Computed values

1. L12 VPt3: r2SCAN+rVV10 formation energy per atom -0.52 eV atom⁻¹; vs expt.: VPt3 (I4/mmm): formation enthalpy -110 kJ/mol (direct synthesis calorimetry at 1473 K)
2. berlinite (AlPO4) [P3121]: SCAN (remark: doubtful: it includes the strain energy of another functional's geometry) formation energy per atom -2.96 eV atom⁻¹; vs expt.: formation enthalpy -1734 kJ/mol (hexagonal, 298.15 K)
3. GdH3O3 [P63/m]: MACE-MPA-0 (machine-learned potential) formation energy per atom -2.08 eV atom⁻¹
4. 3C-gallium monophosphide: DFT-PBEsol formation energy per atom -0.41 eV atom⁻¹; vs expt.: formation enthalpy -24.9 kcal/mol (sphalerite, 298 K, from cell with black phosphorus, emf)
5. SbBP2 [P-4m2, #115]: DFT-PBE formation energy per atom 0.15 eV atom⁻¹
6. Cu5NiSn2 [Amm2, #38]: MS2 (remark: doubtful: it includes the strain energy of another functional's geometry) formation energy per atom -0.07 eV atom⁻¹
7. Li3Ga2FeS6, isolated sheet: DFT-PBEsol (remark: not the ground state) formation energy per atom -0.71 eV atom⁻¹
8. NiMn [P-6m2, #187]: SevenNet-0 (machine-learned potential) (remark: not the ground state) formation energy per atom 0.09 eV atom⁻¹